DFT results

crystal; symmetry; observed; method; elastic stiffness coefficient c13 [GPa]; elastic stiffness coefficient c33 [GPa]; elastic stiffness coefficient c44 [GPa]; highest spin moment of any atom [μB]; MAE (positive for easy axis) [meV/atom]; magnetocrystalline anisotropy energy density (positive for an easy axis) [MJ/m³]
MnCoGe; I4mm, #107; MnCoGe (hexagonal Ni2In-type, P63/mmc): ordered moment = 2.4 μB (for Mn, NMR); PBEsol; 164.3; 231.2; 92.74; 2.136; 0.131; 1.809